First-principles data

Formula & Space group & Case & expt. & Method & Result \\
\hline
ordered Si₁.₅Ge₀.₅C & P3m1, #156 & pressurized to 1 GPa & - & rev-vdW-DF2 & length of lattice vector a 3.023 Å; cell length c 20.91 Å; theoretical density 3.632 g cm⁻³; average nearest-neighbour interatomic distance 1.976 Å; shortest Si nearest-neighbour distance 1.859 Å; d_max from Si to its first coordination shell 1.901 Å \\
B-Nb2O5 & C2/c & +0.8% uniaxial strain along [010] & Nb2O5 (C2/c): a = 12.73 Å (crystal structure determination, on the paper's own axes); unstrained Nb2O5 (B, C2/c): density 5.29 g/cm³ (X-ray) & DFT-PBEsol & length of lattice vector a 12.76 Å; cell parameter along the b axis 4.925 Å; cell length c 5.537 Å; theoretical density 5.234 g cm⁻³; average nearest-neighbour interatomic distance 1.861 Å; shortest O nearest-neighbour distance 1.803 Å \\
Cd2ZnSe3 & P3m1 & - & - & DFT-PBEsol & length of lattice vector a 4.190 Å; cell length c 10.35 Å; theoretical density 5.562 g cm⁻³; average nearest-neighbour interatomic distance 2.538 Å \\
CrMgO₄ & Cmcm, #63 & - & a = 5.497, b = 8.368, c = 6.147 Å (diffraction, on the paper's own axes) & DFT-PBEsol & length of lattice vector a 5.474 Å; cell parameter along the b axis 8.330 Å; cell length c 6.361 Å; theoretical density 3.212 g cm⁻³; average nearest-neighbour interatomic distance 1.713 Å \\
NbTiSi₄ & F222, #22 & - & - & DFT-PBE & length of lattice vector a 4.822 Å; cell parameter along the b axis 8.342 Å; cell length c 8.624 Å; theoretical density 4.846 g cm⁻³; average nearest-neighbour interatomic distance 2.550 Å \\
HfSn3O8 & Fmm2 & at 3 GPa & - & DFT-PBEsol & length of lattice vector a 6.342 Å; cell parameter along the b axis 14.68 Å; cell length c 14.58 Å; theoretical density 3.243 g cm⁻³; average nearest-neighbour interatomic distance 1.903 Å \\
WMoO6 & P4cc & at 2.5 GPa & - & DFT-PBEsol & length of lattice vector a 5.148 Å; cell length c 7.858 Å; theoretical density 5.992 g cm⁻³; average nearest-neighbour interatomic distance 1.816 Å; shortest Mo nearest-neighbour distance 1.719 Å; d_max from Mo to its first coordination shell 1.888 Å \\
Ba₂SI₂ & Ibam, #72 & ε_[010] = -1.5%, uniaxial & - & DFT-PBE & length of lattice vector a 8.777 Å; cell parameter along the b axis 13.29 Å; cell length c 7.895 Å; theoretical density 4.043 g cm⁻³; average nearest-neighbour interatomic distance 3.198 Å; shortest Ba nearest-neighbour distance 2.994 Å \\
MoSSe & P6̄m2, #187 & P6̄m2 ordered phase, 30% dissimilar pairs & - & PBE+D3(BJ) & length of lattice vector a 3.210 Å; cell length c 12.40 Å; theoretical density 6.211 g cm⁻³; average nearest-neighbour interatomic distance 2.464 Å \\
Hf₂Ba₂P₃Cl₃ & P6̄m2, #187 & - & - & DFT-PBEsol & length of lattice vector a 6.693 Å; cell length c 6.151 Å; theoretical density 5.782 g cm⁻³; average nearest-neighbour interatomic distance 2.730 Å \\
thortveitite-type Y₂Si₂O₇ & - & - & a = 6.873, b = 8.97, c = 4.718 Å (298 K, on the paper's own axes), density 4.02 g/cm³ (β, theoretical (X-ray) density) & DFT-PBE & length of lattice vector a 6.914 Å; cell parameter along the b axis 9.063 Å; cell length c 4.782 Å; theoretical density 3.920 g cm⁻³; average nearest-neighbour interatomic distance 1.756 Å; conventional unit cell angle β 102.0 deg \\
NiPdSi₂ & Pmc2₁, #26 & biaxial ε∥ = +1%, (100) plane & - & DFT-PBEsol & length of lattice vector a 3.323 Å; cell parameter along the b axis 5.905 Å; cell length c 5.403 Å; theoretical density 6.931 g cm⁻³; average nearest-neighbour interatomic distance 2.333 Å; shortest Ni nearest-neighbour distance 2.307 Å \\
Pb₄SiC₃ & P3m1, #156 & - & - & rev-vdW-DF2 & length of lattice vector a 3.726 Å; cell length c 14.07 Å; theoretical density 8.764 g cm⁻³; average nearest-neighbour interatomic distance 2.277 Å; shortest C nearest-neighbour distance 1.753 Å; d_max from C to its first coordination shell 2.615 Å \\
IrSrBaO₄ & I4mm, #107 & biaxial ε∥ = -3%, (001) plane & - & DFT-PBEsol & length of lattice vector a 3.832 Å; cell length c 13.19 Å; theoretical density 8.250 g cm⁻³; average nearest-neighbour interatomic distance 2.156 Å; shortest Ba nearest-neighbour distance 2.571 Å; d_max from Ba to its first coordination shell 2.871 Å \\
24R-SiC & - & biaxial ε∥ = -0.75%, (0001) plane & unstrained SiC (21R, R3m): a = 3.073, c = 52.78 Å; unstrained SiC (4-layer polytype, P63mc): density 3.2 g/cm³ (ceramic, sintered, mixed 4H/6H, powder with 1.69 wt% O) & DFT-PBEsol & length of lattice vector a 3.058 Å; cell length c 60.54 Å; theoretical density 3.259 g cm⁻³; average nearest-neighbour interatomic distance 1.876 Å; shortest Si nearest-neighbour distance 1.875 Å; d_max from Si to its first coordination shell 1.892 Å \\
WNbGe₂Si₂ & Cm, #8 & biaxial ε∥ = +2%, (001) plane & - & DFT-PBEsol & length of lattice vector a 8.964 Å; cell parameter along the b axis 3.348 Å; cell length c 6.500 Å; theoretical density 8.791 g cm⁻³; average nearest-neighbour interatomic distance 2.676 Å; shortest Nb nearest-neighbour distance 2.683 Å \\
SnSi₆C₇ & R3m, #160 & - & - & DFT-PBE & length of lattice vector a 3.165 Å; cell length c 54.62 Å; theoretical density 3.902 g cm⁻³; average nearest-neighbour interatomic distance 1.906 Å; shortest Sn nearest-neighbour distance 2.057 Å; d_max from Sn to its first coordination shell 2.213 Å \\
wurtzite InSb & P6₃mc, #186 & biaxial ε∥ = -1%, (0001) plane & InSb (P63mc): a = 4.571, c = 7.522 Å (nanostructure, X-ray diffraction); unstrained InSb (F-43m): density 5.76 g/cm³ (solid at its melting point) & DFT-PBEsol & length of lattice vector a 4.554 Å; cell length c 7.609 Å; theoretical density 5.750 g cm⁻³; average nearest-neighbour interatomic distance 2.805 Å; shortest In nearest-neighbour distance 2.805 Å; d_max from In to its first coordination shell 2.826 Å \\
AuVO2 & R-3m & - & - & PBE+D3(BJ) & length of lattice vector a 2.812 Å; theoretical density 8.728 g cm⁻³; average nearest-neighbour interatomic distance 2.151 Å; shortest O nearest-neighbour distance 1.931 Å; d_max from O to its first coordination shell 1.931 Å \\
VNbO₅ & Cc, #9 & ε_[001] = +1.5%, uniaxial & - & DFT-PBE & length of lattice vector a 12.39 Å; cell parameter along the b axis 4.826 Å; cell length c 5.673 Å; theoretical density 4.515 g cm⁻³; average nearest-neighbour interatomic distance 1.782 Å; shortest Nb nearest-neighbour distance 1.823 Å \\
SnSi7 & Pm & - & - & DFT-PBE & length of lattice vector a 6.531 Å; cell parameter along the b axis 3.947 Å; cell length c 6.853 Å; theoretical density 2.963 g cm⁻³; average nearest-neighbour interatomic distance 2.391 Å; conventional unit cell angle β 90.01 deg \\
Zr₃Si₃N₈ & R3, #146 & biaxial ε∥ = -1.2%, (0001) plane & - & DFT (r2SCAN) & length of lattice vector a 9.131 Å; cell length c 6.761 Å; theoretical density 4.796 g cm⁻³; average nearest-neighbour interatomic distance 1.799 Å; shortest N nearest-neighbour distance 1.696 Å; d_max from N to its first coordination shell 1.974 Å \\
Zn₂CdMg₃O₆ & P3m1, #156 & biaxial ε∥ = -1%, (0001) plane & - & DFT-PBE & length of lattice vector a 3.310 Å; cell length c 16.27 Å; theoretical density 4.433 g cm⁻³; average nearest-neighbour interatomic distance 2.005 Å; shortest Cd nearest-neighbour distance 2.167 Å; d_max from Cd to its first coordination shell 2.249 Å \\
SiO₂ & Pna2₁, #33 & - & SiO2 (amorphous, silica glass): density 2.21 g/cm³ & DFT-PBE & length of lattice vector a 5.136 Å; cell parameter along the b axis 7.129 Å; cell length c 5.098 Å; theoretical density 2.138 g cm⁻³; average nearest-neighbour interatomic distance 1.625 Å; shortest interatomic distance involving Si 1.625 Å \\
PbPtGd₄ & F4̄3m, #216 & - & - & PBE+U & length of lattice vector a 14.06 Å \\
beta-GaN & - & pressurized to 3 GPa & GaN (3C, F-43m) at ambient pressure: a = 4.52 Å (298 K); GaN (zincblende, F-43m) at ambient pressure: density 6.095 g/cm³ & DFT-PBE & length of lattice vector a 4.524 Å; theoretical density 6.008 g cm⁻³; average nearest-neighbour interatomic distance 1.959 Å; Ga-site bond length averaged over the 4 nearest neighbours 1.959 Å \\
Cu₃Ir & Cmmm, #65 & pressurized to 8 GPa & - & DFT (r2SCAN) & length of lattice vector a 2.661 Å; cell parameter along the b axis 4.350 Å; cell length c 8.425 Å; theoretical density 13.04 g cm⁻³; average nearest-neighbour interatomic distance 2.445 Å; shortest Ir nearest-neighbour distance 2.550 Å \\
CdMgHF₃ & Cmcm, #63 & - & - & DFT-PBEsol & length of lattice vector a 6.926 Å; cell parameter along the b axis 6.482 Å; cell length c 6.659 Å; theoretical density 4.326 g cm⁻³; average nearest-neighbour interatomic distance 1.903 Å; shortest H nearest-neighbour distance 1.780 Å \\
A15 GaMo₃ & - & pressurized to 1.5 GPa & GaMo3 (β-W type, Pm-3n) at ambient pressure: a = 4.943 Å & DFT-PBE & length of lattice vector a 4.954 Å; theoretical density 9.770 g cm⁻³; average nearest-neighbour interatomic distance 2.550 Å; shortest Ga nearest-neighbour distance 2.769 Å; d_max from Ga to its first coordination shell 2.769 Å; change in cell volume -0.650 % \\
AlB2N3 & Cmc21 & at 4 GPa & - & DFT (r2SCAN) & length of lattice vector a 2.711 Å; cell parameter along the b axis 14.57 Å; cell length c 4.337 Å; theoretical density 3.515 g cm⁻³; average nearest-neighbour interatomic distance 1.604 Å; shortest Al nearest-neighbour distance 1.807 Å \\
Cs₂SiBrI₅ & I4mm, #107 & - & - & DFT-PBEsol & length of lattice vector a 7.946 Å; cell length c 11.21 Å; theoretical density 4.732 g cm⁻³; average nearest-neighbour interatomic distance 2.898 Å \\
ReTaS₂Se₂ & P3m1, #156 & - & - & r2SCAN+rVV10 & length of lattice vector a 3.358 Å; cell length c 12.30 Å; theoretical density 8.140 g cm⁻³; average nearest-neighbour interatomic distance 2.469 Å \\